{"compound": "NiAs-type FeTe", "system": "(112̄0)-oriented surface, 6.0-Å-thick slab", "method": "PBEsol", "γ_surf [J/m2]": 1.0}
{"compound": "NiSi2", "system": "(111) film, about 12 Å thick, with Cu for the outermost Si", "method": "WC", "mean density of states in a window of roughly ±0.2 eV centred on E_F [states/eV per atom]": 0.334}
{"compound": "CoCu2", "space_group": "Fm-3m", "system": "(111) surface, 6.4 Å film", "method": "PBEsol", "remark": "doubtful: the cells may differ in a second way, such as a distortion that only some of them made, so their differences needn't come from the stated change", "mean density of states in a window of roughly ±0.2 eV centred on E_F [states/eV per atom]": 1.870, "spin polarization near the Fermi level [%]": -81.67, "maximum atom-resolved spin moment [μ_B]": 1.773}
{"compound": "GeSiN₂O", "space_group": "#4", "system": "(0 0 1)-oriented surface, 14.4-Å-thick slab", "method": "PBE", "remark": "doubtful: it includes the strain energy of another functional's geometry", "γ_surf [J/m2]": 1.5}
{"compound": "In₂Ga₂As₃Sb", "space_group": "#160", "method": "PET-MAD-S 1.6 (machine-learned potential)", "lowest zone-center optical phonon frequency (negative if imaginary) [cm^-1]": 37.76}
{"compound": "HfZrC2", "space_group": "P4/mmm", "system": "(110) surface, 4.7 Å film", "method": "LDA", "remark": "doubtful", "mean density of states in a window of roughly ±0.2 eV centred on E_F [states/eV per atom]": 0.087}
{"compound": "FeCoNi₆", "space_group": "#123", "system": "neutral vacancy on the nickel sublattice (V_Ni) (next to 4 Co and 8 Ni), relative to the pure elements, supercell of 32 atoms", "method": "PET-OMat-S (machine-learned potential)", "formation enthalpy [eV]": 1.7}
{"compound": "VAl", "space_group": "P-6m2", "method": "PBEsol", "lattice parameter a [Å]": 2.732, "cell length c [Å]": 4.375}
{"compound": "marcasite-type OsP₂", "system": "(0 1 0)-oriented surface, 17.7-Å-thick slab", "method": "LDA", "theoretical band gap [eV]": 0.6, "experiment": "bulk OsP2 (Pnnm): band gap 1.13 eV (powder, 298 K, diffuse reflectance)"}
{"compound": "IrO2", "space_group": "P42/mnm", "system": "(100) surface, 11.4 Å film", "method": "PBE", "WF [eV]": 6.1}
{"compound": "SiGe", "space_group": "#6", "method": "PBE", "mean separation ⟨d⟩ between germanium and its 4 closest neighbors [Å]": 2.442}
{"compound": "CuAu-ordered InGaSb₂", "method": "rev-vdW-DF2", "ω_max(Γ) of the simulation cell [cm^-1]": 174.3, "enthalpy of mixing ΔH_mix from the F4̄3m end members InSb and GaSb [meV per atom]": 14.61}
{"compound": "ScNb₃Re₂", "space_group": "#8", "system": "zirconium substitutional on scandium (Zr_Sc), 1/6 substitution", "method": "r2SCAN", "remark": "doubtful: it includes the strain energy of another functional's geometry", "ΔE_sub [eV]": -0.2}
{"compound": "HfTiCSi", "space_group": "#26", "method": "PBE", "lattice parameter a [Å]": 3.327, "b-axis lattice constant [Å]": 4.806, "cell length c [Å]": 6.627}
{"compound": "CoNiAl₂", "space_group": "#4", "system": "(0 0 1)-oriented surface, 4.6-Å-thick slab", "method": "PBEsol", "WF [eV]": 4.7}
{"compound": "NiCu", "space_group": "C2/m", "method": "PBE", "cell volume per atom [Å³/atom]": 11}